Computed values

Within GGA-PBEsol, a two-dimensional structure of MoVS₄ (-1% uniaxial strain in its plane, at right angles to a shortest lattice vector) is found to have a lattice parameter along the a axis of 3.146 Å, a unit cell dimension b of 5.396 Å, an average nearest-neighbor distance of 2.344 Å, an out-of-plane distance between the outermost atoms of 3.072 Å, a minimum first-shell distance around Mo of 2.373 Å and a longest Mo–X distance (X = first-shell neighbor) of 2.385 Å. cubic perovskite lead metagermanate was studied in GGA-PBE, where its mean atomic volume equals 11.8 A^3/atom. Experiment gives PbGeO3 (R-3) a volume of 17.08 Å³/atom (293 K, diffraction). Within r²SCAN, hexagonal YAlN₂ (P-6m2, #187) (remark: doubtful) is found to have a mh* (harmonic average over directions) of 0.298 mₑ. tetragonal TiTaMo₂ (P4/mmm, #123) was studied in GGA-PBE, where its ⟨ρλ⟩ (orientational average) equals 5.017 10⁻¹⁶ Ω m², its basal-plane resistivity scaling figure of merit (ρ0λ) equals 4.958 10⁻¹⁶ Ω m², its ρλ along the c-axis equals 5.140 10⁻¹⁶ Ω m², its Poisson's ratio from the Hill-averaged bulk and shear moduli equals 0.417, its longitudinal wave speed cL in a polycrystal equals 4.770 km/s and its vt (polycrystal) equals 1.804 km/s. Within HSE06@PBE, tetragonal RbNaTa₂O₆ (P4/mmm, #123) (on the lattice of KNaTa2O6) is found to have a computed direct gap Eg,dir of 4.124 eV. α-lithium metagallate was studied in GW (G₀W₀@PBEsol), where its computed direct gap Eg,dir equals 6.889 eV. In the lab, LiGaO2 (Pna21) shows a band gap of 5.6 eV (powder, optical band gap). KLaTi2O6 (Amm2) was studied in SevenNet-0+D3(BJ) (machine-learned potential), where its G_VRH equals 69.79 GPa, its VRH-averaged elastic modulus E equals 180.8 GPa, its Poisson's ratio from the Hill-averaged bulk and shear moduli equals 0.295, its longitudinal wave speed cL in a polycrystal equals 6.846 km/s, its vt (polycrystal) equals 3.691 km/s and its Debye temperature from elastic wave velocities equals 536.0 K. Within DFT-LDA, cubic Sn₃SiGe₄ (P-43m, #215) is found to have a G_VRH of 37.37 GPa, a VRH-averaged elastic modulus E of 92.83 GPa, an elastic constant C11 of 95.70 GPa, an elastic constant C12 of 42.14 GPa and an elastic constant C44 of 46.71 GPa. Within GGA-PBEsol, orthorhombic SrScSn₂Si₂ (Amm2, #38) (-0.5% biaxial strain in the (001) plane) is found to have a longest Sn–X distance (X = first-shell neighbor) of 3.570 Å and a perpendicular strain ε⊥ along the (001) normal of 0.422 %. Within HSE06@PBE, Cs2NaAuCl6 (I4/mmm) is found to have a computed Eg of 2.34 eV. hexagonal TaZrS₄ (P-6m2, #187) was studied in rVV10, where its mean atomic volume equals 21.5 A^3/atom. Sc2GaAl3N6 (Cm) was studied in SevenNet-l3i5 (machine-learned potential) (remark: without LO-TO splitting), where its highest phonon wavenumber at q = 0 (without LO–TO splitting) equals 785 cm-1. Within PET-OMat-S (machine-learned potential), AgFeC2O6 (R-3) (-3% uniaxial strain along [0001]) (remark: not the ground state) is found to have a lowest zone-center optical phonon frequency (negative if imaginary) of 100.4 cm-1. Within DFT-LDA, cubic SrSnO3 (Pm-3m) (on the lattice of BaSnO3) is found to have an average nearest-neighbor distance of 2.215 Å and a mean bond length between the Sr site and its 12 nearest neighbours of 2.893 Å. Within PET-OMAD-S (machine-learned potential), tetragonal MgAg₆Zn (P4/mmm, #123) is found to have a mean atomic volume of 16.4 A^3/atom. Within GGA-PBEsol, triclinic Ge₆STe₅ (P1, #1) (+1% biaxial strain in the (001) plane) is found to have a longest Ge–X distance (X = first-shell neighbor) of 3.226 Å. Within DFT-LDA, cubic Zr₃VO₈ (Pm-3m, #221) (at 4 GPa) is found to have a magnetization M of 0.08 μB per atom. tetragonal Ba₂TaSnO₆ (P4/mmm, #123) (on the lattice of Pb2TaSnO6) was studied in GGA-PBE, where its DOS within ~0.2 eV of EF equals 0.086 states/eV per atom. corundum divanadium trioxide (+4.5% shear strain between [0001] and [1-100]) was studied in GGA-PBEsol (remark: doubtful), where its DOS within ~0.2 eV of EF equals 0.341 states/eV per atom and its spin polarisation of the electronic states near the Fermi level equals 20.58 %. A two-dimensional structure of TiSiTe (on the lattice of ZrSiTe) was studied in HSE, where its computed Eg equals 0.00 eV. Within GGA-PBEsol, rhombohedral InAl₃O₆ (R3, #146) (+1% biaxial strain in the (0001) plane) is found to have a lattice parameter along the a axis of 5.014 Å, a lattice constant c of 13.24 Å, a density ρ of 5.042 g/cm3, an average nearest-neighbor distance of 1.909 Å, a minimum first-shell distance around In of 2.077 Å and a longest In–X distance (X = first-shell neighbor) of 2.291 Å. Within GGA-PBEsol, tetragonal SrBaPb₂S₆ (I-42m, #121) (at 1 GPa) (remark: doubtful) is found to have a DOS within ~0.2 eV of EF of 0.073 states/eV per atom. tetragonal In₂BAlN₄ (I-4, #82) was studied in PBE+D4, where its computed direct gap Eg,dir equals 1.481 eV. Within GFN1-xTB (tight binding), 4H-carborundum (+4.5% biaxial strain in the (0001) plane) is found to have an elastic strain energy of 64.22 meV/atom and an average in-plane normal stress (+ tensile, − compressive) of 18.71 GPa. orthorhombic SrCaZr₂O₆ (Pmm2, #25) was studied in SevenNet-l3i5 (machine-learned potential) (remark: without LO-TO splitting), where its highest phonon wavenumber at q = 0 (without LO–TO splitting) equals 728 cm-1. Within GGA-PBEsol, orthorhombic TaMo₃ (Immm, #71) is found to have a mean atomic volume of 15.8 A^3/atom. Within revTPSS, ZrSe2 (Fm-3m) (remark: doubtful) is found to have a DOS within ~0.2 eV of EF of 0.482 states/eV per atom. rhombohedral Sc₂YInO₆ (R3, #146) was studied in r²SCAN, where its lattice parameter along the a axis equals 5.498 Å, its lattice constant c equals 14.49 Å, its density ρ equals 5.116 g/cm3, its average nearest-neighbor distance equals 2.094 Å, its minimum first-shell distance around Sc equals 2.062 Å and its longest Sc–X distance (X = first-shell neighbor) equals 2.211 Å. Within GGA-PBEsol, monoclinic Ga₅P₂As₂Sb (Cm, #8) (-4.5% biaxial strain in the (001) plane) is found to have a mean atomic volume of 21.3 A^3/atom. Within MS2, cubic Cd₂LiGe (F-43m, #216) is found to have a DOS within ~0.2 eV of EF of 0.401 states/eV per atom and an average electron speed at the Fermi level of 9.270 10⁵ m/s. Within rVV10, TaWO4 (P-6m2) (+0.75% biaxial strain in the (0001) plane) is found to have a DOS within ~0.2 eV of EF of 0.502 states/eV per atom and an average in-plane normal stress (+ tensile, − compressive) of 4.362 GPa. Ca3ZnO4 (Pm-3m) was studied in GGA-PBE (remark: doubtful), where its mh* (harmonic average over directions) equals 1.120 mₑ.